Sn8NiSr7O24 [#99]; r²SCANh; volume per atom 13.2 Å³/atom
GeNb2Te4 [C2/m], (001) surface; r²SCAN+rVV10; work function 4.50 eV
Sr3LaAl2Ta2O12 [P-4m2]; DFT-r2SCAN; ΔE_f -3.33 eV per atom
ordered In0.5Ga0.5N [#122]; DFT-r2SCAN; volume per atom 13.3 Å³/atom
Co10GeB3 [Fm-3m], (111) surface; DFT-r2SCAN; work function 4.48 eV
SnCu6O8 [#225]; r²SCAN+U; largest atomic magnetic moment 0.62 μ_B; magnetization 0.00 T; energy of the lowest non-ferromagnetic order relative to the ferromagnetic state -48 meV per magnetic atom
GaCo3B [#221]; DFT-r2SCAN; ΔE_f 0.00 eV per atom
Fe9O10 [#2]; r²SCAN+U+rVV10; shear modulus G 52 GPa; elastic modulus (E) 140 GPa
Pd7BaClF15 [#6]; r²SCAN0; theoretical VBM–CBM gap 4.26 eV
Fe6NbGe6 [#71]; DFT-r2SCAN; theoretical VBM–CBM gap 0.00 eV
TiThO4 [#88]; G0W0@r²SCAN, before the exciton; theoretical E_g (G0W0, no excitonic correction) 5.93 eV
(10-11)-oriented Al3OsLu2 surface [#194]; DFT-r2SCAN; work function 3.73 eV
AlGe2AsO8 [Cmmm]; DFT-r2SCAN; ΔE_f -1.99 eV per atom
NiZr2N2Se2 [R-3m]; DFT-r2SCAN; total magnetic moment per atom 0.00 μ_B/atom
ZrSi2-type HfSi2; DFT-r2SCAN; mean specific surface energy of the Wulff polyhedron 1.57 J/m^2; relative area of the most exposed facet family in the Wulff construction 28 %; equilibrium morphology flatness 1.19; particle elongation (Gibbs–Wulff construction) 1.02; sphericity of the Wulff shape 0.95; nanoparticle formation energy (size 5 nm) -0.360 eV per atom
NiLiF6 [#148]; r²SCAN+U+rVV10; theoretical VBM–CBM gap 0.00 eV
Y2Se3 [R-3m]; an optimally tuned hybrid (PBE-based, with a spin-orbit correction); theoretical E_g^dir − E_g (optimally tuned hybrid) 0.65 eV
CuMnS2 [Pnma], (102) surface; DFT-r2SCAN; surface energy per unit area 0.46 J/m^2
In2TeS4 [#87], interstitial H; the study of a defect (r²SCAN+rVV10, against HSE06's band edges); defect formation enthalpy at mid-gap E_F under the growth conditions most favourable to the defect 1.14 eV
Nb3MnO6 [#12]; DFT-r2SCAN; volume per atom 11.8 Å³/atom [observed: Nb3MnO6 (Immm): volume = 11.77 Å³/atom (298 K, diffraction)]
Zn4PS2Br [#82]; DFT-r2SCAN; ΔE_f -0.76 eV per atom
(211)-oriented Pd6YLa surface [#123]; DFT-r2SCAN; surface energy per unit area 1.50 J/m^2
AgBiCu15Ga8Al7Te32 [P-4]; HSEsol; density 5.80 g/cm^3; formation energy with respect to competing phases 17 meV per atom
Li7AsO2 [#227]; DFT-HSE06; theoretical smallest direct band-gap energy E_g,dir 3.33 eV